DFT results

Sc₃TaCo₄ (P4/mmm) / r2SCAN meta-GGA (remark: the magnetic order is undecided) / maximum local magnetic moment 1.28 μ_B / saturation magnetic polarisation Js 0.22 T / absolute DOS spin polarization at EF 65 % / E(lowest non-FM order) − E(FM) 0.0 meV per magnetic atom
Heusler ErCu₂In / r2SCAN meta-GGA / density 9.75 g/cm³ / energy above the convex hull of competing phases 32 meV per atom / Fermi-level density of states 0.32 per eV per atom
Zr₃SnO₈ (Fmm2) / r2SCAN+rVV10 / rigidity modulus 64 GPa / elastic modulus (E) 174 GPa
Th6Mn23-type Lu₆Fe₂₃, j: 1.2, double counting: fixed, bands: r2scan, kelvin: 600 / r2SCAN+DMFT at 600 K with J = 1.2 eV and a fixed double counting, paramagnetic, with an assumed rate for phonons / paramagnetic ρ_DMFT(600 K) 148 μΩ cm / Seebeck coefficient S of the paramagnetic phase at T = 600 K from DMFT -2 uV/K
Mn₂Co (Cmcm), (130)-oriented surface / r2SCAN meta-GGA / specific surface energy 2.19 J m⁻²
Sr₃P₁₄ (P2₁/c) / r2SCAN meta-GGA / a-axis lattice thermal conductivity at room temperature (r2SCAN, phonon BTE) 0.71 W/(m·K) / phonon thermal conductivity along b at room temperature from r²SCAN Boltzmann transport calculations 0.43 W/(m·K) / lattice thermal conductivity κL in the c direction at room temperature from the phonon BTE with the r2SCAN functional 0.55 W/(m·K) / κ-weighted median phonon MFP (r2SCAN, BTE, 300 K) 6.0 nm / r2SCAN-BTE orientationally averaged lattice thermal conductivity at room temperature in the isotopically pure limit 0.56 W/(m·K) / relative weight of four-phonon processes in the scattering of heat-conducting phonons at room temperature (r2SCAN Boltzmann transport) 12.0 %
BaSn₂O₃ (Cmcm) / r2SCAN+rVV10 / density 5.47 g/cm³ / energy above the convex hull of competing phases 162 meV per atom / E_coh 4.92 eV per atom
defect chalcopyrite ZnGa₂Te₄ / DD-RSH-CAM with spin-orbit coupling / computed minimum direct energy gap less the fundamental gap with the dielectric-dependent range-separated hybrid DD-RSH-CAM 0.11 eV
Pt4Si (P4/nmm) / r2SCAN+rVV10 / ratio of the second-largest to the largest principal plasma energy 1 / flat-surface solar absorptance 34 % / visible light transmittance of a film 10 nm thick 26 % / quasi-static Q_LSPR (−ε1/ε2) at 633 nm 0.46 / power reflection coefficient at 633 nm 63 % / reflectance contrast between polarisations at 633 nm 9 points
Be2SnSiP4 (I-4) / r2SCAN meta-GGA / net magnetic moment μ 0.00 Bohr magnetons per atom
Rh2In3 (P-3m1) / r2SCAN, from the Fermi surface / mean plasma energy ħω_p 5.60 eV
Mg₂TeO₅ (Cmcm) / HSE06 hybrid DFT / computed minimum vertical gap between the valence and conduction bands 4.17 eV / bandgap calculated with spin–orbit coupling (SOC) 4.17 eV
Zn₂Ga₂Ti₂O₉ (C2/m), ISPIN = 1 / r2SCAN+U / E_form -2.39 eV per atom
Cd₂Si₂As₃P (C2) / HSE06 hybrid DFT / computed Eg 1.72 eV
Lu2CI2 (R-3m) / r2SCAN+D4 / rigidity modulus 22 GPa / elastic modulus (E) 55 GPa
Pr₅Co₁₉B₆ (P6/mmm) / r2SCAN meta-GGA / volume per atom 12.6 Å³/atom [experiment: volume = 12.56 Å³/atom (diffraction)]
ZnAlCrO₄ (P4₁22), temperature: 300 / Boltzmann equation in r2SCAN+U / mean phonon Γ/ω at room temperature (r2SCAN+U BTE) 0.68 % / proportion of κ_lat due to intermode phonon tunnelling at room temperature (Boltzmann transport, r²SCAN+U) 1.58 %
Fe₅GaGe₂ (Cmcm) / r2SCAN meta-GGA / volume per atom 13.0 Å³/atom
TiMoB (Cmcm) / r2SCAN meta-GGA / electrical resistivity at 300 K 10.8 μΩ cm
Y2NiGe6 (Amm2) / r2SCAN meta-GGA / rigidity modulus 63 GPa / elastic modulus (E) 153 GPa
Tl4MgCl6 (Im-3m) / HSE06 hybrid DFT / computed minimum vertical gap between the valence and conduction bands 3.71 eV / bandgap calculated with spin–orbit coupling (SOC) 3.48 eV
AgMg2InS4 (Cm) / r2SCAN+rVV10 / rigidity modulus 16 GPa / elastic modulus (E) 45 GPa
NaTl₅Pb₅ (Cm) / the Boltzmann equation for a metal (r2SCAN, scaled by Ziman's formula, with PBEsol's spin-orbit correction) / r2SCAN Ziman electron-phonon resistivity at 77 K, SOC-corrected where applicable 29.17 μΩ cm
CuAl2-type Ta₂Ni, (332)-oriented surface, ISPIN = 1 / r2SCAN meta-GGA / specific surface energy 2.86 J m⁻²
ScRh₆P₄ (P6̄) / r2SCAN meta-GGA / hyperbolic bandwidth 0.00 eV / C*ab 4 / CIE L* 76 / a* -3 / yellowness (b*) 1 / lowest plasma energy Ep over electric-field directions 1.46 eV
LaCrPO₆ (Cc) / r2SCAN+U (remark: without scattering by spins) / lattice thermal conductivity along the a axis at room temperature from the Boltzmann transport equation with r2SCAN+U 4.71 W/(m·K) / b-axis κL at room temperature from the phonon BTE with r2SCAN+U 4.21 W/(m·K) / κph ∥ c (300 K, BTE, r2SCAN with Hubbard U) 2.91 W/(m·K) / phonon thermal conductivity κph in the direction where it is highest, from the Boltzmann equation with r2SCAN+U at room temperature 4.72 W/(m·K) / average κL at room temperature without isotope scattering (r2SCAN+U, phonon BTE) 3.95 W/(m·K)
La₂UTc₂ (C2/c), (101)-oriented surface / r2SCAN+rVV10 / specific surface energy 1.18 J m⁻²
LiHg2GaS4 (I-42m) / r2SCAN meta-GGA / E_form -0.70 eV per atom
YZnPO (R3̄m) / r2SCAN meta-GGA / net magnetic moment μ 0.00 Bohr magnetons per atom
K₂TiTeS₂ (Cmcm) / r2SCAN+rVV10 / computed Eg 0.88 eV
Sc₃Cu₄Ge₄ (Immm) / DFT (PBEsol) / density 6.66 g/cm³ / energy above the convex hull of competing phases -41 meV per atom / Fermi-level density of states 0.21 per eV per atom
Hf₂MoTl (P4/mmm) / r2SCAN meta-GGA / density 13.56 g/cm³ / energy above the convex hull of competing phases -49 meV per atom / E_coh 5.27 eV per atom / Fermi-level density of states 0.52 per eV per atom